{"compound": "Cs3Fe2F9", "space_group": "P63/mmc, no. 194", "lab value": "volume = 18.45 Å³/atom (diffraction)", "method": "r2SCAN+U", "cell volume per atom [A^3/atom]": 18}
{"compound": "NiRuRh2", "space_group": "Pmmm, no. 47", "method": "r2SCAN meta-GGA", "cell volume per atom [A^3/atom]": 13}